| Compound | Space group | System | Theory | Calculated band gap [eV] | experiment |
|---|---|---|---|---|---|
| thortveitite (scandium disilicate) | C2/m | (1 1 0) surface, 10.1 Å film | LDA | 4.26 | - |
| GeSnO4 | Cmmm | - | HSE06@PBE | 2.35 | - |
| (11-20) Al2AsP surface | P3m1 | 9.8 Å film | PBE | 1.69 | - |
| (0 1 0) Ta2Mo3 surface | Fmmm | 6.9 Å film | PBE | 0.00 | - |
| W2S3Te | Pmn21 | 2D slab, 1 layer | HSE06@PBE | 2.12 | - |
| (1 0 0) Ga3Al2P2As3 surface | Imm2 | 4.0 Å film | PBE | 1.88 | - |
| Pb2Sn2SO3 | - | 2D slab | PBE | 1.92 | - |
| Ge2Sb4SeTe7 | Cm | sheet, 1 layer | r²SCAN | 0.41 | - |
| CaCO | - | thin film exposing the (100) face, about 9 Å thick, with B for the outermost C | LDA | 0.00 | - |
| Ga2AlAs3 | Imm2 | - | PBE0@PBE | 1.98 | - |
| IrPdGe | P4/nmm | (100) surface, 7.8 Å film | PBE | 0.00 | - |
| (1 0 0) SnSi2Ge3 surface | I-4m2 | 8.1 Å film, hydrogen-capped | LDA | 0.91 | - |
| TlAlBr4 | C2/m | 2D slab, 2 layers | vdW-DF-cx | 2.66 | - |
| (11-20) delafossite copper indium oxide surface | - | 6.7 Å film | vdW-DF-cx | 0.31 | - |
| MgSn2O3 | Cmc21 | 2D slab, 1 layer | PBE+D3(BJ) | 1.32 | - |
| CdHgTe2 | Pmc21 | (110) surface, 4.0 Å film | PBEsol | 1.30 | - |
| (11-20) InAlCTe surface | R3m | 5.8 Å film | HSE06@PBE | 1.00 | - |
| (11-20) NaLaOSe surface | R3m | 12.0 Å film | r²SCAN | 2.23 | - |
| (0 1 0) TaWO4 surface | Cmmm | 14.1 Å film | r²SCAN | 0.00 | - |
| bismuth(III) telluride (Bi2Te3) | R-3m | - | HSE06 | 0.55 | band gap = 0.13 eV (trigonal) |
| BST50 (BaSrTi2O6) | Pmm2 | - | GW (G0W0 from PBE) | 3.50 | BaSrTi2O6 (alloy, Pm-3m): band gap = 3.46 eV (film, optical absorption edge) |
| (11-20) Ta2AsP surface | P-6m2 | 6.6 Å film | PBEsol | 0.00 | - |
| Li2TaNbO6 | R3 | - | HSE06@PBE | 5.47 | - |
| Mg3CdO4 | P3m1 | - | PBEsol | 1.17 | - |